Computed values

When MgNb8Mo7O32 in Cm is calculated with r²SCAN+U, the bulk elastic modulus is 184 GPa.

We ran r2SCAN meta-GGA on Ti3GeO8 in No. 21 and found that its high-frequency dielectric constant ε∞ is 5.42, its frequency of the softest optical mode at the Brillouin-zone center is 126 cm-1 and its highest Γ-point phonon frequency including LO–TO splitting is 849 cm-1.

When cubic double perovskite Ba2MgWO6 is calculated with DFT (PBEsol), the magnetic moment is 0.00 μB/atom.

When Mn replacing Al in CuZn2AlTe4 in No. 121 is calculated with the study of a defect (r²SCAN, against HSE06's band edges), the ΔEf of the defect at midgap under optimal growth conditions for its formation is -0.29 eV.

When Y2AgS in No. 63 is calculated with r²SCAN+rVV10, the cell volume per atom is 22.8 Å³/atom.

We ran r²SCAN+rVV10 on InSeS in No. 14 and found that its mass density is 4.84 g/cm³, its energy relative to competing phases is 94 meV/atom and its atomisation energy per atom is 3.33 eV atom⁻¹.

When Mn as a dilute alloying solute in inverse Heusler Fe2CoGa is calculated with r2SCAN meta-GGA, the solution energy of Mn is -0.23 eV, the solution enthalpy ΔH_sol of Mn at the solid solubility limit is 0.11 eV and the relaxation volume of the Mn solute is 2.4 Å³.

When NbSb3O8 in No. 1 is calculated with HSE06 hybrid DFT, the calculated band gap is 3.25 eV.

When Ba3GaO in Pm-3m is calculated with r2SCAN meta-GGA, the magnetic moment is 0.15 μB/atom.

We ran r2SCAN meta-GGA on NdRuGe in No. 129 (remark: 4f moments left out) and found that its magnetic moment is 0.00 μB/atom.

When ullmannite-type PdSbS is calculated with r2SCAN meta-GGA, the bulk elastic modulus is 95 GPa.

When the (100) HfTiIr surface in No. 74 is calculated with r2SCAN meta-GGA, the surface energy γ is 2.43 J/m².

When NaSr3Be3(BO3)3F4 in No. 160 is calculated with HSEsol, the cell volume per atom is 11.3 Å³/atom. Measurements on it find a volume of 11.38 Å³/atom (93 K, diffraction).

We ran r²SCAN+rVV10 on Cu2SnTe3 in No. 44 and found that its cell volume per atom is 28.2 Å³/atom.

When ZrMo2O8 in No. 12 is calculated with optB86b-vdW, the heat of formation is -2.47 eV atom⁻¹.

We ran r²SCAN+rVV10 on InWO4 in No. 2 and found that its surface energy for the energetically favored orientation and termination is 0.27 J/m².

We ran DFT (PBEsol) on Zr7Ta8CrC16 in P-1 and found that its cell volume per atom is 11.6 Å³/atom.

We ran r²SCAN, for its lowest face on SrLa4Pt4 in No. 87 and found that its surface energy γ is 0.64 J/m² and its WF is 2.98 eV.

We ran r2SCAN meta-GGA on CeFeSi in No. 129 and found that its maximum on-site magnetic moment is 1.48 μB, its spontaneous magnetization is 0.00 T and its abs(P(EF)) is 0.00 %.

We ran r2SCAN meta-GGA on Pt2NiGe in No. 69 and found that its cell volume per atom is 13.9 Å³/atom.

We ran a hydrogen-like model (on r²SCAN+rVV10's band mass) on Te replacing As in ordered InSb0.5As0.5 in No. 115 (remark: a hydrogen-like estimate) and found that its deepest defect level from the nearest band edge (HSE06) is 0.00 eV and its tellurium donor binding energy below the conduction band edge with the HSE06 hybrid functional is 0.00 eV.

When the (1-11) surface of Cd8InAl7Sb8Te8 in P1 is calculated with r2SCAN meta-GGA, the surface energy γ is 0.54 J/m².

When alpha-BaAl2Ge2 is calculated with r2SCAN meta-GGA, the magnetic moment is 0.00 μB/atom.

We ran HSE06 hybrid DFT on CaTa2O6 in Pmma and found that its calculated band gap is 4.30 eV. In the lab, CaTa2O6 (phase not stated) shows a band gap of 4.0 eV.

We ran r²SCAN+rVV10 on ScCo3C in No. 221 and found that its magnetic moment is 0.63 μB/atom.

We ran r²SCAN+rVV10 on NaLuS2 in No. 166 and found that its heat of formation is -2.12 eV atom⁻¹.

When Al2S3 in No. 9 (spin polarization neglected) is calculated with r²SCAN+rVV10, the mass density is 2.33 g/cm³ and the atomisation energy per atom is 4.58 eV atom⁻¹. In experiments on Al2S3 (P61), the cohesive energy is 4.59 eV per atom (heats of formation). In experiments on Al2S3 (wurtzite), the density is 2550 kg/m³, or 2.55 g/cm³.

When RbWOBr4 in No. 12 is calculated with r2SCAN meta-GGA, the bulk elastic modulus is 20 GPa.

We ran r2SCAN meta-GGA on RbAg5Se3 in No. 125 (remark: another defect is cheaper) and found that its lowest antisite pair formation energy is 1.76 eV.

When He in an interstitial position in Hf2ZrGaN in No. 63 is calculated with r2SCAN meta-GGA (remark: in a cell of 20 atoms), the Eb of one added He atom is -2.92 eV and the relaxation volume of one He interstitial is 4.5 Å³.

We ran r²SCAN+rVV10 on Li2BaAu3 in No. 63 and found that its shear modulus μ is 20 GPa and its elastic modulus is 51 GPa.

We ran r2SCAN meta-GGA on AcCuGa6 in P4/mmm and found that its average formation energy E_f for a vacancy set is 0.87 eV.